DFT results

compound & symmetry & case & method & cell volume per atom [Å³ per atom] & lab value \\
\hline
triclinic C10H10O4Te2 & P-1 & pressurized to 1.5 GPa & HSE06+D3 & 10.5 & - \\
monoclinic CsKTi2O12I2 & C2 & - & r²SCAN & 16.6 & - \\
cubic NiSe2 & Pa-3 & - & PBEsol & 16.5 & volume 17.65 Å³/atom (diffraction) \\
InGa4P2As3 & Imm2 & -3% uniaxial strain along [010] & GFN1-xTB (tight binding) & 23.3 & - \\